Computed values

tantala (C2/m, no. 12), biaxial ε∥ = -2.25%, (010) plane by HSE06 → longest distance from Ta to its first shell of neighbours 2.038 Å
PbSn4O9 (C2, no. 5) by PBEsol → formation energy -1.49 eV/atom
PbHfN2 (P4/nmm) by HSE06 → density 10.77 g/cm³, mean distance to the nearest neighbour 2.112 Å, lattice constant a 4.013 Å, lattice constant c 7.922 Å, mean distance from the Pb site to its 5 nearest neighbours 2.721 Å
AuAg4In (Cmmm, no. 65) by PBEsol → density of states within about 0.2 eV of the Fermi level 0.282 states/eV per atom, shear modulus (Hill average) 30.07 GPa, Young's modulus (Hill average) 83.09 GPa, Poisson's ratio (Hill average) 0.382, longitudinal speed of sound in a polycrystal 3.648 km/s, transverse speed of sound in a polycrystal 1.595 km/s
A15 V3Pd (Pm-3n), +3.38% shear strain between [001] and [110] by HSE06 → calculated band gap 0.00 eV [experiment: unstrained V3Pd (A15, Pm-3n): band gap 0 eV (a metal, no gap)]
ZrFeCo4 (F-43m, no. 216) by GAM → magnetic moment 1.45 μB/atom
PdNiSn4 (P4/mmm, no. 123), +1.5% axial strain in the [001] direction by r2SCAN → volume 21.6 Å³/atom
Cu2SiSe3 (Cc, no. 9), biaxial ε∥ = +4.5%, (100) plane by HSE06 → calculated smallest direct gap 1.091 eV, median energy of the optical transitions 4.291 eV
NiPd2Fe (P4/mmm, no. 123) by PBEsol → lowest optical phonon at the zone centre (negative if imaginary) 133.1 cm⁻¹
V2Pt2Se7Te (P3m1, no. 156), ferromagnetic (10-10) planes stacked antiferromagnetically by vdW-DF2 (remark: doubtful: it includes the strain energy of another functional's geometry) → energy relative to the ferromagnetic start 44.49 meV per V atom
urea phase I (CH4N2O) by SevenNet-0+D3(BJ) (machine-learned potential) → volume 8.8 Å³/atom [experiment: volume 9.11 Å³/atom (293 K, diffraction)]
K2ScTlCl6 (R3), R3 order with 30% unlike pairs by HSE06 → formation energy -1.99 eV/atom